Computed values

Compound & Space group & Case & expt. & Functional & Volume per atom [A^3/atom] \\
\hline
Sr2SeF2 & I4/mmm & - & - & PET-MAD-S 1.6+D3(BJ) (machine-learned potential) & 20.5 \\
MgScPdSn & F$\bar{4}$3m, cubic & - & - & r²SCAN+rVV10 & 19.2 \\
SrCaAuAs & F$\bar{4}$3m, cubic & - & - & PBEsol & 24.7 \\
Cs$_2$Cd$_2$SSe$_2$ & C2/m, monoclinic & - & - & r²SCAN & 33.9 \\
VMo$_2$ & I4/mmm, tetragonal & - & - & optB88-vdW & 15.0 \\
ordered RbSe$_{0.75}$S$_{0.25}$ & P3m1, trigonal & - & - & PBEsol & 36.0 \\
AsO & P-1 & - & - & LDA & 13.7 \\
CdGa$_2$GeAs$_4$ & I$\bar{4}$2m, tetragonal & - & - & HSE06 & 24.1 \\
WN2 & P-6m2 & - & WN2 (R-3m): volume = 13.18 Å³/atom (diffraction) & HSE06 & 9.4 \\
stannite CZGSe & - & -2% biaxial strain in the (001) plane & unstrained Cu2ZnGeSe4 (I-42m): volume = 21.73 Å³/atom (diffraction) & MACE-MPA-0 (machine-learned potential) & 22.2 \\
LiBa$_2$NbO$_6$ & Fm$\bar{3}$m, cubic & - & - & SOGGA & 13.4 \\
Rb$_2$SeCl$_6$ & Fm$\bar{3}$m, cubic & - & volume = 27.59 Å³/atom (diffraction) & r²SCAN+SOC & 28.4 \\
Ga$_4$BAs$_5$ & I$\bar{4}$m2, tetragonal & - & - & revPBE0 & 21.1 \\
cubic BAs & F-43m & - & volume = 13.63 Å³/atom (diffraction) & PBEsol & 13.6 \\
chalcopyrite copper gallium selenide & - & +1% biaxial strain in the (100) plane & unstrained CuGaSe2 (I-42d): volume = 21.76 Å³/atom (293 K, diffraction) & r²SCAN+D4 & 21.7 \\
Ga$_3$NP$_2$ & I$\bar{4}$m2, tetragonal & -3% uniaxial strain along [001] & - & r²SCAN & 16.8 \\
AgLaTe$_2$ & R$\bar{3}$m, rhombohedral & - & - & PBEsol & 29.8 \\
CMo$_2$ & P$\bar{3}$m1, trigonal & +1.5% biaxial strain in the (10-10) plane & - & PBEsol & 12.5 \\
Ta$_4$Nb$_3$W & P4/mmm, tetragonal & - & - & vdW-DF3-opt2 & 17.5 \\
fergusonite yttrium niobate & - & - & volume = 12.36 Å³/atom (diffraction) & r²SCAN & 12.3 \\
ZrGaAl$_2$ & I4/mmm, tetragonal & at 5 GPa & - & rVV10 & 17.1 \\
ZrFeIrIn & F$\bar{4}$3m, cubic & - & - & SCAN & 16.0 \\
MgCa$_2$F$_6$ & P$\bar{3}$1m, trigonal & -1.5% uniaxial strain along [0001] & - & PBEsol & 13.3 \\
Zr2WS2Se4 & P3m1 & - & - & r²SCAN+rVV10 & 22.9 \\